Calculated properties

- hexagonal Sc3O in No. 193: r2SCAN meta-GGA elastic constant C33 198.5 GPa, elastic constant C44 57.10 GPa, Poisson's ratio from the Hill-averaged bulk and shear moduli 0.237, polycrystalline longitudinal sound velocity 6.835 km/s, aggregate shear-wave velocity VS 4.014 km/s, elastic Debye temperature θD 502.4 K
- BaSrTiS4 in P21/m: HSE06 hybrid DFT E_f -1.98 eV atom⁻¹
- wurtzite SiGe in P63mc: r2SCAN meta-GGA calculated VBM–CBM gap 0.66 eV [measured: Si0.5Ge0.5 (alloy, amorphous): optical gap 1.43 eV (film, hydrogenated a-Si,Ge:H, about 50 at.% Ge, magnetron sputtered, Tauc plot)]
- Sc3S4 in C2/m: PBEsol+SOC N(E) within ~0.2 eV of EF 0.305 states/eV per atom
- orthorhombic CN in No. 58, 8 GPa: HSE06 hybrid DFT lattice parameter a 3.887 angstrom, unit-cell edge length b 5.209 angstrom, cell length c 2.346 angstrom, density 3.638 g/cm3, average distance from each atom to its closest neighbor 1.416 angstrom, shortest N–X distance (X in the first shell) 1.416 angstrom [measured: CN (Pnnm): a = 3.935 Å (single crystal, synchrotron single-crystal XRD, on the paper's own axes)]
- V2Ga3Si in Fdd2: r2SCAN meta-GGA lattice parameter a 5.129 angstrom, unit-cell edge length b 17.02 angstrom, cell length c 8.914 angstrom, density 5.790 g/cm3, average distance from each atom to its closest neighbor 2.537 angstrom
- tetragonal ordered Ti0.25Zr0.75O2 in No. 115, lattice fixed to that of HfZr3O8: DFT (PBEsol) lowest q = 0 optical phonon frequency ν_opt (minus sign if imaginary) -188.9 cm^-1, mean clamped-ion dielectric constant 6.338, directionally averaged long-wavelength refractive index 2.518, birefringence Δn (ne − no) -0.266
- monoclinic TaCu in No. 11: DFT (PBEsol) (remark: doubtful: it relaxed to a cell whose proportions differ from the given one's by over 8%) E_f 0.10 eV atom⁻¹
- orthorhombic ScRh2Ga in No. 63: MACE-MPA-0 (machine-learned potential) Voigt–Reuss–Hill shear modulus 44.94 GPa, E_Hill 120.4 GPa, Poisson's ratio from the Hill-averaged bulk and shear moduli 0.339, polycrystalline longitudinal sound velocity 4.687 km/s, aggregate shear-wave velocity VS 2.312 km/s, elastic Debye temperature θD 307.8 K
- orthorhombic Mo6W5Ru in No. 71: PET-OMat-S (machine-learned potential) (remark: without LO-TO splitting) maximum zone-center phonon frequency (no LO-TO splitting) 243 cm^-1
- cubic CaMgCo4 in No. 216, -0.75% [001] uniaxial strain: PET-OMat-S (machine-learned potential) V/N 14.5 A^3/atom
- rhombohedral lithium nitrate in No. 167, +1.5% [1-100] uniaxial strain: HSE06@PBE calculated VBM–CBM gap 5.23 eV